{"compound": "SnV", "space_group": "#191", "method": "PBEsol+DMFT", "max. long-lived d moment (PM state) [μB]": 0.487, "largest equal-time local magnetic moment of any d shell [μB]": 1.982, "quasiparticle mass enhancement": 1.565}
{"compound": "Pd2S", "space_group": "#194", "method": "PET-MAD-S 1.6 (machine-learned potential)", "enthalpy of formation [eV/atom]": -0.19}
{"compound": "CrNbB3", "space_group": "#12", "system": "(2,2) superlattice", "method": "r²SCAN", "remark": "doubtful: it includes the strain energy of another functional's geometry", "enthalpy of formation [eV/atom]": -0.54}
{"compound": "Pb2RuFeNb2Li2", "space_group": "#115", "system": "(1,1) superlattice", "method": "HSE", "V/N [Å3/atom]": 15.3}
{"compound": "Ga2AuAgS4", "space_group": "#17", "system": "(2,2) superlattice", "method": "mTASK", "harmonic average of the effective mass of holes over crystal directions [m0]": 0.572}
{"compound": "CdTi", "space_group": "#129", "method": "GGA-PBEsol", "density of states N(E) averaged over approximately EF ± 0.4 eV [states/eV per atom]": 0.684}
{"compound": "Te2Se", "system": "sheet", "method": "DFT-LDA", "remark": "doubtful", "CBM depth below vacuum [eV]": 5.07}
{"compound": "CoFe2Ge", "space_group": "#216", "method": "LAK", "magnetic moment per atom [Bohr magnetons per atom]": 1.60, "lab value": "saturation moment per atom 1.25 μB (polycrystal, 5 K, SQUID magnetometry at 5 T)"}
{"compound": "SnInNb6", "space_group": "#200", "system": "(1,1) superlattice", "method": "r²SCAN", "V/N [Å3/atom]": 18.6}
{"compound": "ordered InBr0.5Cl0.5", "space_group": "#47", "system": "(3,3) superlattice", "method": "DFT-LDA", "remark": "doubtful: it includes the strain energy of another functional's geometry", "enthalpy of formation [eV/atom]": -0.85}
{"compound": "Li2MnBr2Cl2", "space_group": "Cmmm", "system": "1 + 1 superlattice", "method": "EV93", "calculated electronic band gap [eV]": 2.14}
{"compound": "ScLuSe4", "space_group": "#99", "system": "(1,1) superlattice", "method": "r²SCAN", "enthalpy of formation [eV/atom]": -1.54}
{"compound": "GaHf2C", "space_group": "#166", "method": "r²SCAN", "V/N [Å3/atom]": 16.1}
{"compound": "CdScCsS3", "space_group": "#63", "method": "r²SCAN", "V/N [Å3/atom]": 27.0}
{"compound": "ordered CsAuTe0.5Se0.5", "space_group": "#38", "system": "(1,1) superlattice", "method": "HSE", "mean nearest-neighbour (NN) distance of selenium for a coordination number of 2 [angstrom]": 2.437}
{"compound": "silver(II) oxide", "space_group": "#12", "method": "r²SCAN+D3(BJ)", "density ρ [g/cm³]": 7.931, "mean NN distance [angstrom]": 2.090, "unit cell dimension b [angstrom]": 3.069, "β (conventional cell) [°]": 113.5, "mean nearest-neighbour (NN) distance of silver for a coordination number of 2 [angstrom]": 2.111, "lab value": "AgO (P21/c): density 7.44 g/cm³ (293 K)"}
{"compound": "Ga2Al2Co2Mn", "space_group": "#99", "system": "(1,1) superlattice", "method": "PET-OMat-S (machine-learned potential)", "bulk modulus B [GPa]": 135}
{"compound": "Mg2RuIrZn2", "space_group": "Cm", "system": "2 + 2 superlattice", "method": "PBEsol+DMFT", "max. long-lived d moment (PM state) [μB]": 0.335, "largest equal-time local magnetic moment of any d shell [μB]": 1.388, "quasiparticle mass enhancement": 1.344}
{"compound": "Nb2Ta2C3", "space_group": "#166", "system": "(2,2) superlattice", "method": "PET-OMat-S (machine-learned potential)", "V/N [Å3/atom]": 12.5}
{"compound": "Al2SeSBrCl", "space_group": "#6", "system": "(1,1) superlattice", "method": "HSE06+D3", "V/N [Å3/atom]": 26.1}
{"compound": "copper cadmium germanium sulfide", "space_group": "#121", "method": "HSE", "V/N [Å3/atom]": 20.1, "lab value": "Cu2CdGeS4 (Pmn21): volume 19.85 Å³/atom (diffraction)"}
{"compound": "RbO", "space_group": "#64", "method": "GGA-PBEsol", "V/N [Å3/atom]": 21.6}
{"compound": "HfTiV6", "space_group": "P4mm", "system": "1 + 1 superlattice", "method": "r²SCAN", "enthalpy of formation [eV/atom]": 0.06}
{"compound": "Ni2BC", "space_group": "#38", "system": "(3,3) superlattice", "method": "GGA-PBEsol", "enthalpy of formation [eV/atom]": 0.15}